First-principles data

tetragonal ordered Hg0.5Zn0.5PbBi2 in I-4, No. 82, same cell size and shape as HgZnSn2Bi4
functional: DFT (r2SCAN)
calculated Eg: 0.00 eV

tetragonal AgNbMoAl in P4mm, No. 99
functional: MACE-MPA-0 (machine-learned potential)
B0: 107 GPa

LaZnN in P42/mmc
functional: MACE-MPA-0 (machine-learned potential)
G_Hill: 34.55 GPa
Hill Young's modulus EH: 90.88 GPa
elastic stiffness constant C11: 153.5 GPa
elastic stiffness constant C12: 70.84 GPa
elastic stiffness constant C13: 59.78 GPa
elastic stiffness constant C33: 87.08 GPa

tetragonal Mg2Zr2Zn in I4/mmm, No. 139
functional: DFT (PBEsol)
lowest zone-center optical phonon frequency (negative if imaginary): 92.16 1/cm
basal-plane resistivity due to electron-phonon scattering at 300 K: 28.08 μΩ-cm
phonon contribution to the c-axis resistivity at 300 K: 132.6 μΩ-cm
electron-phonon coupling constant λ: 0.470
electron MFP at 300 K: 4.824 nm

Si in C2/m, at 1 GPa
functional: DFT (r2SCAN)
d_max from Si to its first coordination shell: 2.405 Å
change in cell volume: -1.100 %

LaPtGe3 in I4mm
functional: MGGAC
N(E) within ~0.2 eV of EF: 0.249 states/eV per atom

wurtzite-kesterite Ag2ZnSiS4, (010) plane strained biaxially by +1.5%
functional: DFT (PBEsol)
lowest zone-center optical phonon frequency (negative if imaginary): 34.29 1/cm
direction-averaged optical dielectric constant: 6.799
orientationally averaged refractive index in the long-wavelength limit: 2.607

orthorhombic Hf2NbRh6Zn3 in Immm, No. 71, uniaxially strained by -2.25% along [010]
functional: DFT (PBEsol)
remark: without LO-TO splitting
highest-frequency Γ mode without LO–TO splitting: 228 1/cm

orthorhombic ZrNb3C2N2 in Pmmm, No. 47
functional: hybrid DFT (HSE06)
N(E) within ~0.2 eV of EF: 0.328 states/eV per atom

beta-Ge3N4, at 15 GPa
functional: DFT (r2SCAN)
remark: without LO-TO splitting
highest-frequency Γ mode without LO–TO splitting: 994 1/cm
expt.: Ge3N4 (Fd-3m) at ambient pressure: highest zone-centre phonon = 854 cm⁻¹ (polycrystal, Raman)

tetragonal Na2GaF5 in P4/mmm, No. 123
functional: PBEsol+D3(BJ)
cell volume per atom: 14.3 Å^3/atom

LaScPS in R3m, on the lattice of LaYPS
functional: DFT (PBEsol)
N(E) within ~0.2 eV of EF: 0.404 states/eV per atom
average Fermi velocity: 5.675 10⁵ m/s
ħω_p (directional average): 4.197 eV
free-carrier plasma energy in the ab plane: 4.151 eV
Drude plasma energy ħω_p along the c axis: 4.288 eV
(ρλ)_avg over directions: 17.61 10⁻¹⁶ Ω m²

rhombohedral AgIrS2 in R-3m, No. 166
functional: PET-OMat-S (machine-learned potential)
lowest zone-center optical phonon frequency (negative if imaginary): 62.03 1/cm

orthorhombic Co2ZnGe in Cmmm, No. 65
functional: MS2
calculated Eg: 0.00 eV

rhombohedral Eu3MgSe2Te2 in R3m, No. 160
functional: MS-B86bl
remark: doubtful: it includes the strain energy of another functional's geometry
enthalpy of formation: -1.64 eV per atom

trigonal LaZrZn2Sb2 in P-3m1, No. 164
functional: hybrid DFT (HSE06)
cell volume per atom: 23.3 Å^3/atom